Simulation summary

## Ni [I4/mmm]
DFT (LDA) results
magnetization M: 0.58 μB/atom
experiment: Ni (Fm-3m): saturation moment per atom 0.62 μB (experimental value quoted from the CRC Handbook)

## TiSiO4 [C2, #5], +4.5% uniaxial strain parallel to [001]
revPBE results
strain energy E_s: 5.853 meV/atom
uniaxial normal stress (compression negative): 2.378 GPa

## SnMoS4, 2D form, fixed VSnS4 cell
DFT-PBE results
density of states within about 0.2 eV of the Fermi energy: 0.397 states/eV per atom

## ordered MnSe0.5Te0.5 [P-4m2, #115]
PET-OMat-S (machine-learned potential) results
remark: not the ground state
lowest Γ-point phonon frequency excluding acoustic modes (imaginary reported as negative): 52.95 cm⁻¹

## CaC2-III [C2/m, #12]
DFT-PBEsol results
V/N: 15.7 A^3/atom
experiment: CaC2 (P-1): volume 16.32 Å³/atom (diffraction)

## AlGaNP [Pmc21, #26]
DFT-PBE results
V/N: 15.4 A^3/atom

## AlInPAs [P3m1, #156]
GFN1-xTB (tight binding) results
remark: without LO-TO splitting
top zone-centre optical mode: 409 cm⁻¹

## TiHf2N2 [R3m, #160]
RPBE results
remark: doubtful: the average over energy may be far from the value at the Fermi level itself, and can even change the other way
density of states within about 0.2 eV of the Fermi energy: 0.357 states/eV per atom

## SnIn2Ag2 [Cm, #8], (100) plane strained biaxially by +2%
DFT-PBE results
strain energy E_s: 1.910 meV/atom
mean biaxial stress (tension positive): 0.650 GPa

## CuAu-ordered Ga0.5Al0.5As, (001) plane strained biaxially by +1%
DFT-PBEsol results
remark: without LO-TO splitting
top zone-centre optical mode: 361 cm⁻¹

## Ta2CS [Amm2, #38]
DFT-PBE results
density of states within about 0.4 eV of the Fermi energy: 0.340 states/eV per atom

## Ni3Co3Mg2C2 [Pmmm, #47]
DFT (r2SCAN) results
density of states within about 0.2 eV of the Fermi energy: 0.522 states/eV per atom

## Ge4SSeTe2 [P2/m, #10]
hybrid DFT (HSE06) results
theoretical lowest direct bandgap: 0.496 eV

## Si2GeO6 [C2]
DFT (r2SCAN) results
remark: doubtful
directionally averaged hole effective mass (harmonic mean): 3.318 m_e

## ordered Mg0.875Cd0.125O [P2/m, #10], fixed Mg7ZnO8 cell
DFT-PBE results
theoretical lowest direct bandgap: 3.261 eV

## ordered Hf0.75Ti0.25N [Pmm2, #25], -1.5% uniaxial strain parallel to [001]
vdW-DF results
remark: doubtful
density of states within about 0.2 eV of the Fermi energy: 0.293 states/eV per atom

## Ge2SiC [P-4m2, #115]
LAK results
V/N: 16.9 A^3/atom

## ordered Ge1.5Si1.5N4 [Pm, #6], +2% uniaxial strain parallel to [001]
DFT-PBE results
strain energy E_s: 3.530 meV/atom
uniaxial normal stress (compression negative): 5.033 GPa

## MoNb3S7Se [P3m1, #156], (0001) plane strained biaxially by +1.5%
DFT (LDA) results
strain energy E_s: 6.304 meV/atom
mean biaxial stress (tension positive): 3.542 GPa

## ordered Mg0.5Zn0.5Se [Cmmm, #65]
DFT-PBE results
V/N: 26.5 A^3/atom

## α-BeCl2 [Ibam]
PBE+D3(BJ) results
theoretical energy band gap: 6.50 eV

## CdSnGe2O7 [C2], +2% uniaxial strain along [100]
MACE-MPA-0 (machine-learned potential) results
strain energy E_s: 1.944 meV/atom
uniaxial normal stress (compression negative): 2.319 GPa

## NiAg11Sn3Sb [Pm], -2% biaxial strain in the (100) plane
DFT-PBEsol results
density of states within about 0.4 eV of the Fermi energy: 0.317 states/eV per atom
strain energy E_s: 4.790 meV/atom
mean biaxial stress (tension positive): -2.210 GPa

## VBiSnO5 [P-1, #2]
PBE+U results
V/N: 16.6 A^3/atom

## NiCoSi4 [R-3m, #166], +2% strain along [11-20], no Poisson relaxation
MACE-MPA-0 (machine-learned potential) results
strain energy E_s: 4.422 meV/atom
uniaxial normal stress (compression negative): 5.173 GPa

## Nb2Ti4HfN7 [R3m, #160]
MACE-MPA-0 (machine-learned potential) results
remark: without LO-TO splitting
top zone-centre optical mode: 557 cm⁻¹

## Al2InN3 [P3m1, #156], +3% uniaxial strain parallel to [11-20]
DFT-PBE results
remark: without LO-TO splitting
top zone-centre optical mode: 755 cm⁻¹

## LiSbSe2 [Cm, #8]
PET-OMAD-S+D3(BJ) (machine-learned potential) results
remark: doubtful: the cell is unstable against strain in DFT
Voigt–Reuss–Hill shear modulus: 16.20 GPa
Young's modulus (Voigt–Reuss–Hill average): 43.87 GPa
VRH Poisson's ratio: 0.354
longitudinal sound speed in the polycrystalline material: 3.618 km s⁻¹
polycrystalline shear wave velocity: 1.719 km s⁻¹
Debye temperature from elastic constants: 206.4 K

## ordered Mg0.375Zn0.625Te [Pm, #6]
HSE06@PBE results
theoretical lowest direct bandgap: 2.325 eV

## Si2CGe [I-42d]
DFT-PBEsol results
V/N: 14.8 A^3/atom

## AlGa2InO6 [R3, #146], (0001) biaxial strain, ε_∥ = +3%, ε_⊥ = 0
DFT-PBE results
strain energy E_s: 25.93 meV/atom
mean biaxial stress (tension positive): 12.84 GPa

## Li2H6SeSO10 [P1, #1], (010) biaxial strain, ε_∥ = +1.6%, ε_⊥ = 0
r2SCAN+D3(BJ)-ATM results
remark: doubtful: this method may have relaxed the cell to another structure than the given one
average electron effective mass: 0.83 m_e